DFT results

compound & symmetry & system & measured & method & remark & result \\
\hline
NiCoRu2 & Pmmm, no. 47 & - & - & DFT (PBEsol) & - & average DOS within approximately ±0.4 eV of the Fermi level 1.321 states/eV per atom; degree of spin polarisation around E_F -6.07 %; largest local spin magnetic moment μ_spin 0.978 μB \\
Li4H3ZnN3 & Imm2, no. 44 & - & - & SevenNet-0+D3(BJ) (machine-learned potential) & - & enthalpy of formation -0.58 eV atom⁻¹ \\
cubic Laves phase BiAu2 & - & cadmium-for-gold substitution, 6.25% Cd doping & - & r2SCAN meta-GGA & - & unit-cell edge length a 8.051 Å; mean dopant-site bond length (CN = 6) 2.827 Å; change in cell volume per atom 0.804 % \\
Mg3ZnO4 & I4/mmm & (100) surface, 8.5 Å film & - & DFT (PBE) & - & average nearest-neighbor distance ⟨d_NN⟩ 2.114 Å; height difference between the highest and lowest nuclei in the film 6.547 Å; minimum nearest-neighbour distance 2.093 Å \\
InGaO3 & R-3 & (0001) surface, 18.8 Å film & - & vdW-DF-C09 & - & ionization potential (IP) 6.33 eV \\
w-BN & P63mc & (10-10) surface, 6.6 Å film & - & RPBE & doubtful: it includes the strain energy of another functional's geometry & E_surf -0.34 J m-2 \\
aluminum chloride (AlCl3) & C2/m, no. 12 & - & volume = 22.09 Å³/atom (diffraction) & PET-OMat-S+D3(BJ) (machine-learned potential) & - & mean atomic volume 22.3 Å³ per atom \\
Pd2Si & P31m & neutral Pd-on-Si antisite (site 1 of 2), 27-atom cell & - & DFT (PBE) & - & average DOS within approximately ±0.4 eV of the Fermi level 0.336 states/eV per atom \\
BiCuOTe & P4/nmm, no. 129 & nickel-for-copper substitution, 1 out of 8 & - & DFT (PBE) & - & average DOS within approximately ±0.4 eV of the Fermi level 0.235 states/eV per atom \\
Sb2SeTe2 & P1, no. 1 & neutral tellurium vacancy (site 2 of 4), 30-atom simulation cell & undoped Sb2SeTe2 (R-3m): band gap = 0.34 eV (296 K, optical transmission) & HSE06@PBE & - & theoretical max. energy gap near E_F 0.534 eV; theoretical gap between the highest occupied and lowest unoccupied levels 0.534 eV \\
CuHfGe(001) slab & I4/mmm, no. 139 & thickness t = 6.7 Å & - & DFT-LDA & - & average DOS within approximately ±0.2 eV of the Fermi level 0.373 states/eV per atom \\
cadmium indium selenide (CdIn2Se4) & P-42m, no. 111 & gallium-for-cadmium substitution, 1 out of 4 & - & DFT (PBEsol) & - & unit-cell edge length a 5.839 Å; unit cell dimension c 5.791 Å; mean dopant-site bond length (CN = 4) 2.447 Å; change in cell volume per atom -0.226 % \\
Ta2HfV2C5(010) slab & Imm2, no. 44 & thickness t = 8.8 Å & - & MACE-MPA-0 (machine-learned potential) & - & E_surf 1.78 J m-2 \\
Ru2NbTi(110) slab & P4/mmm, no. 123 & thickness t = 8.6 Å & - & DFT (PBE) & doubtful: it includes the strain energy of another functional's geometry & E_surf 2.19 J m-2 \\
MoWSe2STe & - & two-dimensional crystal & - & DFT (PBEsol) & doubtful & ionization potential (IP) 5.62 eV \\
HfSiN2O & Cm, no. 8 & - & - & r2SCAN meta-GGA & doubtful: it includes the strain energy of another functional's geometry & enthalpy of formation -2.03 eV atom⁻¹ \\
ordered Sn0.875Ge0.125 & P-43m, no. 215 & - & - & DFT-LDA & - & longitudinal acoustic velocity (polycrystalline average) 3.801 km/s; polycrystalline shear wave velocity 2.199 km/s; Θ_D (elastic) 230.1 K \\
corundum-type rhodium(III) oxide(0001) slab & - & thickness t = 9.2 Å & - & DFT-LDA & - & ionization potential (IP) 5.32 eV \\
Ir2Pd & I4/mmm & neutral Ir-on-Pd antisite, 27-atom cell, Pd-rich & - & SevenNet-0 (machine-learned potential) & - & ΔE_f 0.23 eV \\
ordered Sn0.25Ge0.75O2 & P2, no. 3 & - & - & HSE06@PBE & - & theoretical electronic band gap 3.47 eV \\
ordered Ga0.25Sc0.75N & Pmmm, no. 47 & neutral antisite scandium on the gallium sublattice, 32-atom simulation cell & - & DFT (PBEsol) & - & theoretical max. energy gap near E_F 0.261 eV; theoretical gap between the highest occupied and lowest unoccupied levels 0.261 eV \\
ZnSiSb2 & R3m, no. 160 & - & - & DFT (PBE) & - & unit-cell edge length a 4.337 Å; unit cell dimension c 21.07 Å; volumetric mass density 4.891 g cm⁻³; average nearest-neighbor distance ⟨d_NN⟩ 2.612 Å; minimum nearest-neighbour distance 2.569 Å \\
Co3Fe & Fm-3m, no. 225 & - & - & PET-OMat-S (machine-learned potential) & - & mixing energy relative to Fe and Co in the Im-3m structure -49.12 meV/atom \\
MoW2Si5Ge & C2, no. 5 & - & - & DFT-LDA & - & enthalpy of formation -0.36 eV atom⁻¹ \\